First-principles data

| Crystal | Symmetry | Case | expt. | Theory | Remark | Result |
|---|---|---|---|---|---|---|
| In3As2Sb | P-3m1, No. 164 | - | - | HSE06 | - | near-Fermi-level density of states (DOS, window half-width ≈ 0.2 eV) 0.353 states/eV per atom |
| Ba4Sb2S | I4/mmm, No. 139 | - | - | AK13 | - | harmonic mean of the directional hole effective masses 1.200 mₑ |
| HfCuIr2Co2Al2 | P-4m2, No. 115 | - | - | r2SCAN | doubtful: it includes the strain energy of another functional's geometry | E_f -0.57 eV atom⁻¹ |
| V5S8 | C2/m | +1.5% biaxial strain in the (100) plane | - | r2SCAN | - | magnetization M 0.69 μ_B/atom |
| ordered KPbAs0.5P0.5 | R3m, No. 160 | - | - | r2SCAN | - | E_f -0.43 eV atom⁻¹ |
| U2Hf | P6/mmm, No. 191 | - | - | PET-OMat-S (machine-learned potential) | - | cell volume per atom 20.7 Å3/atom |
| Ba2SrI6 | P-62m, No. 189 | [11-20] axis strained uniaxially by +1.6% | - | r2SCAN | - | energy relative to the unstrained structure 0.699 meV per atom; stress along the uniaxial loading direction (positive for tension) 0.349 GPa |
| Ti6SnBi2 | P-62m, No. 189 | keeping the Zr6SnBi2 lattice | - | PBEsol | - | elastic stiffness c33 60.81 GPa; elastic stiffness c44 19.56 GPa; Hill-averaged Poisson ratio 0.367; longitudinal acoustic velocity (polycrystalline average) 2.870 km s⁻¹; aggregate shear-wave velocity VS 1.317 km s⁻¹; ΘD (elastic) 155.4 K |
| ordered ZrSe1.25S0.75 | Pm, No. 6 | - | - | r²SCAN+D3(BJ) | - | cell volume per atom 24.9 Å3/atom |
| CaGeSe2 | Fd-3m, No. 227 | - | - | HSE06 | - | calculated band gap 2.44 eV |
| Sr3Cu2Fe2O5S2 | I4/mmm, No. 139 | +2% (001) biaxial strain, out-of-plane dimension fixed | - | r2SCAN | - | near-Fermi-level density of states (DOS, window half-width ≈ 0.4 eV) 0.254 states/eV per atom; spin polarization near the Fermi level -41.88 %; largest local magnetic moment (spin contribution) 3.969 μ_B; energy relative to the unstrained structure 9.757 meV per atom; average of the two in-plane principal stresses (tension taken as positive) 5.229 GPa |
| SnPt2SSe5 | P3m1 | +2% biaxial strain in the (0001) plane | - | r²SCAN+rVV10 | - | calculated band gap 0.00 eV |
| lithium arsenate | P-43n, No. 218 | (001) in-plane biaxial strain of +1.5% | - | r2SCAN | - | CBM effective mass 0.58 mₑ |
| TaV2Ni6Hg3 | Cmmm, No. 65 | - | - | r2SCAN | - | bulk modulus B 162 GPa |
| ordered BiSeI0.5Cl0.5 | P3m1, No. 156 | - | - | r²SCAN+D3(BJ) | - | E_f -0.69 eV atom⁻¹ |
| TlCuTiTe3 | P21/m, No. 11 | - | - | mBEEF | doubtful: it includes the strain energy of another functional's geometry | E_f -0.52 eV atom⁻¹ |
| InGa6Sb7 | R3, No. 146 | - | - | HSE06 | - | cell parameter a 11.59 Å; cell parameter along the c axis 10.73 Å; volumetric mass density 5.528 g/cm³; mean nearest-neighbour (NN) spacing 2.667 Å |
| manganese telluride | I4/m, No. 87 | keeping the NiTe lattice | unstrained MnTe (NiAs type, P63/mmc): ordered moment = 5 μB (for Mn) | PBEsol | - | elastic stiffness c44 46.04 GPa; largest local magnetic moment (spin contribution) 2.410 μ_B |
| TiMo2TaTe8 | Pmm2, No. 25 | - | - | BEEF-vdW | doubtful: it includes the strain energy of another functional's geometry | E_f -0.30 eV atom⁻¹ |
| ilmenite cobalt titanate | - | - | volume = 10.31 Å³/atom (diffraction) | PBEsol | not the ground state | cell volume per atom 9.9 Å3/atom |
| Ba2BiNbO6 | C2/m | - | - | MACE-MPA-0 (machine-learned potential) | without LO-TO splitting | highest optical phonon frequency at Γ 704 cm^-1 |
| PbSrSc4O8 | P-31m, No. 162 | keeping the BaSrSc4O8 lattice | - | HSE06 | - | calculated band gap 4.38 eV |
| Ga5Al3Se5S3 | P3m1 | at 6 GPa | - | rev-vdW-DF2 | - | harmonic mean of the directional hole effective masses 0.362 mₑ |
| Si2CGe | Pmc21, No. 26 | -1.5% (100) biaxial strain, out-of-plane dimension fixed | - | r²SCAN-L | - | near-Fermi-level density of states (DOS, window half-width ≈ 0.2 eV) 0.056 states/eV per atom; energy relative to the unstrained structure 7.745 meV per atom; average of the two in-plane principal stresses (tension taken as positive) -5.405 GPa |